Calculated properties

HSE06 gives In2O6BrCl in R3m (remark: doubtful: two programs disagree under PBEsol) a lattice constant c of 18.08 Å. HSE06 predicts that rhombohedral H6NiPb in No. 166 ((10-10) in-plane biaxial strain of +2.4%) has a lattice constant c of 12.11 Å, a density of 5.999 g/cm³, a mean distance to the nearest neighbour of 1.627 Å, a shortest distance from Ni to its first shell of neighbours of 1.490 Å, a longest distance from Ni to its first shell of neighbours of 1.491 Å and a strain normal to the (10-10) plane of -1.653 %. r2SCAN gives trigonal B5GaP6 in No. 156 ((10-10) in-plane biaxial strain of -3%) a lattice constant c of 16.08 Å, a density of 3.504 g/cm³, a mean distance to the nearest neighbour of 1.955 Å, a shortest distance from B to its first shell of neighbours of 1.913 Å, a longest distance from B to its first shell of neighbours of 1.998 Å and a strain normal to the (10-10) plane of 0.931 %. r2SCAN gives beta-Ge2Mo in No. 139 ((100) in-plane biaxial strain of -2.4%) a lattice constant c of 7.995 Å, a density of 9.185 g/cm³, a mean distance to the nearest neighbour of 2.626 Å, a shortest distance from Mo to its first shell of neighbours of 2.674 Å, a longest distance from Mo to its first shell of neighbours of 2.697 Å and a strain normal to the (100) plane of 1.395 %. Measurements on unstrained Ge2Mo (β, I4/mmm) find a = 3.313, c = 8.195 Å (X-ray diffraction). Measurements on unstrained Ge2Mo (β, MoSi2 type, I4/mmm) find a density of 8.91 g/cm³ (X-ray). r²SCAN+D3(BJ) predicts that monoclinic C6H15N3O7 in No. 4 (under 1.5 GPa pressure) (remark: doubtful: two programs disagree under rVV10) has a lattice constant c of 12.51 Å and a longest distance from H to its first shell of neighbours of 1.093 Å. In the lab, C6H15N3O7 (P21) shows a = 7.851, b = 5.441, c = 12.806 Å (X-ray diffraction, on the paper's own axes). r2SCAN predicts that tetragonal Al3La2Pd4Si in No. 115 ((100) in-plane biaxial strain of +1.6%) has a lattice constant c of 10.24 Å, a density of 6.852 g/cm³, a mean distance to the nearest neighbour of 2.670 Å, a shortest distance from Pd to its first shell of neighbours of 2.501 Å, a longest distance from Pd to its first shell of neighbours of 2.593 Å and a strain normal to the (100) plane of -1.513 %. r2SCAN gives tetragonal InPPd2Zr2 in No. 122 ((100) in-plane biaxial strain of +1.5%) a lattice constant c of 12.70 Å, a density of 7.441 g/cm³, a mean distance to the nearest neighbour of 2.661 Å, a shortest distance from Pd to its first shell of neighbours of 2.626 Å, a longest distance from Pd to its first shell of neighbours of 2.774 Å and a strain normal to the (100) plane of -1.589 %. PBEsol predicts that rhombohedral F6InTi in No. 148 has a lattice constant c of 14.13 Å, a density of 3.976 g/cm³ and a mean distance to the nearest neighbour of 1.970 Å. PBEsol gives HgGeTe in C2/m a lattice constant c of 4.382 Å, a density of 7.743 g/cm³, a mean distance to the nearest neighbour of 2.837 Å and a β of the conventional cell of 90.46 °. r2SCAN gives tetragonal Al3Fe2Pt in No. 123 (+1% strain applied along the [100] axis) a lattice constant c of 8.705 Å, a density of 8.696 g/cm³, a mean distance to the nearest neighbour of 2.478 Å, a shortest distance from Al to its first shell of neighbours of 2.432 Å and a longest distance from Al to its first shell of neighbours of 2.942 Å. PBEsol predicts that Tl2LiMnH6 in P-3m1 (at 6 GPa) (remark: doubtful) has a lattice constant c of 4.832 Å. r2SCAN predicts that hexagonal CdTe ((10-10) in-plane biaxial strain of +0.8%) has a lattice constant c of 7.658 Å, a density of 5.602 g/cm³, a mean distance to the nearest neighbour of 2.842 Å, a shortest distance from Cd to its first shell of neighbours of 2.842 Å, a longest distance from Cd to its first shell of neighbours of 2.855 Å and a strain normal to the (10-10) plane of -0.796 %. As measured, unstrained CdTe (P63mc) has a = 4.57, c = 7.47 Å. As measured, unstrained CdTe (wurtzite, P63mc) has a density of 5.9 g/cm³ (300 K). r2SCAN gives stannite-type CdCu2Se4Sn (-3% strain applied along the [100] axis) a lattice constant c of 11.61 Å, a density of 5.724 g/cm³, a mean distance to the nearest neighbour of 2.467 Å, a shortest distance from Cu to its first shell of neighbours of 2.416 Å, a longest distance from Cu to its first shell of neighbours of 2.419 Å and a mean transverse strain of 1.238 %. Measurements on unstrained CdCu2Se4Sn (tetragonal, I-42m) find c = 11.39 Å and a density of 5.77 g/cm³. r²SCAN+D3(BJ) predicts that monoclinic C4H6N6Se3 in No. 15 (remark: doubtful) has a lattice constant c of 8.416 Å. PBEsol gives tetragonal CuDyGe2Ni in No. 119 (-1.5% strain applied along the [100] axis) a lattice constant c of 10.06 Å, a density of 8.968 g/cm³, a mean distance to the nearest neighbour of 2.502 Å, a shortest distance from Dy to its first shell of neighbours of 3.072 Å, a longest distance from Dy to its first shell of neighbours of 3.232 Å and a mean transverse strain of 0.416 %. HSE06 predicts that tetragonal PtS in No. 84 ((100) in-plane biaxial strain of +1%) has a lattice constant c of 6.659 Å, a density of 10.98 g/cm³, a mean distance to the nearest neighbour of 2.324 Å, a shortest distance from Pt to its first shell of neighbours of 2.308 Å, a longest distance from Pt to its first shell of neighbours of 2.355 Å and a strain normal to the (100) plane of -1.020 %. As measured, unstrained PtS (P42/mmc) has a density of 10.04 g/cm³ (300 K). r2SCAN predicts that tetragonal AlCuV in No. 129 ((100) in-plane biaxial strain of -0.5%) has a lattice constant c of 8.393 Å, a density of 5.947 g/cm³, a mean distance to the nearest neighbour of 2.505 Å, a shortest distance from Al to its first shell of neighbours of 2.539 Å, a longest distance from Al to its first shell of neighbours of 3.084 Å and a strain normal to the (100) plane of 0.518 %. r2SCAN gives hexagonal Al5Co2 in No. 194 ((11-20) in-plane biaxial strain of -0.8%) a lattice constant c of 7.451 Å, a density of 4.511 g/cm³, a mean distance to the nearest neighbour of 2.356 Å, a shortest distance from Al to its first shell of neighbours of 2.308 Å, a longest distance from Al to its first shell of neighbours of 3.091 Å and a strain normal to the (11-20) plane of 0.513 %. Measurements on unstrained Al5Co2 (D8_11 type, P63/mmc) find a = 7.68, c = 7.61 Å. Measurements on unstrained Al5Co2 (P63/mmc) find a density of 4.329 g/cm³ (X-ray). r2SCAN gives tetragonal Ca2LiO6Ru in No. 87 (-0.8% strain applied along the [110] axis) a lattice constant c of 7.922 Å, a density of 4.311 g/cm³, a mean distance to the nearest neighbour of 1.988 Å, a shortest distance from Ca to its first shell of neighbours of 2.400 Å, a longest distance from Ca to its first shell of neighbours of 2.632 Å and a mean transverse strain of 0.228 %. r2SCAN predicts that TaV2C2 in R-3m (+1.6% biaxial strain in the (11-20) plane) has a lattice constant c of 21.37 Å, a density of 8.965 g/cm³, a mean distance to the nearest neighbour of 2.069 Å, a shortest distance from V to its first shell of neighbours of 2.029 Å, a longest distance from V to its first shell of neighbours of 2.053 Å and a strain normal to the (11-20) plane of -0.806 %. r2SCAN predicts that Ruddlesden–Popper O7Sr3V2 in No. 139 (+3.6% strain applied along the [100] axis) has a lattice constant c of 19.97 Å, a density of 5.213 g/cm³, a mean distance to the nearest neighbour of 2.087 Å, a shortest distance from Sr to its first shell of neighbours of 2.490 Å, a longest distance from Sr to its first shell of neighbours of 2.765 Å and a mean transverse strain of -0.933 %. Measurements on unstrained O7Sr3V2 (tetragonal, I4/mmm) find a = 3.839, c = 20.25 Å (polycrystal, powder X-ray diffraction). r²SCAN+D3(BJ) predicts that hexagonal NbSe2 in No. 194 (+3% strain applied along the [1-100] axis) has a lattice constant c of 24.81 Å, a density of 6.303 g/cm³, a mean distance to the nearest neighbour of 2.598 Å, a shortest distance from Nb to its first shell of neighbours of 2.598 Å, a longest distance from Nb to its first shell of neighbours of 2.623 Å and a mean transverse strain of -0.631 %. Measurements on unstrained NbSe2 (4H) find a density of 6.46 g/cm³. Measurements on unstrained NbSe2 (4H, P63/mmc) find a = 3.44, c = 25.24 Å (phase reported at Nb excess x 0.05-0.17). HSE06+D3 predicts that CO2 in P42/mnm (at 1 GPa) has a lattice constant c of 4.694 Å, a density of 1.777 g/cm³, a mean distance to the nearest neighbour of 1.161 Å, a shortest distance from C to its first shell of neighbours of 1.161 Å and a longest distance from C to its first shell of neighbours of 1.161 Å. Experiment gives CO2 (solid, Pa-3) at ambient pressure a density of 1.56 g/cm³ (solid). r2SCAN gives trigonal Ba3Nb2O9Sn in No. 164 ((10-10) in-plane biaxial strain of -1%) a lattice constant c of 7.052 Å, a density of 6.907 g/cm³, a mean distance to the nearest neighbour of 2.208 Å, a shortest distance from Sn to its first shell of neighbours of 2.058 Å, a longest distance from Sn to its first shell of neighbours of 2.073 Å and a strain normal to the (10-10) plane of 0.805 %.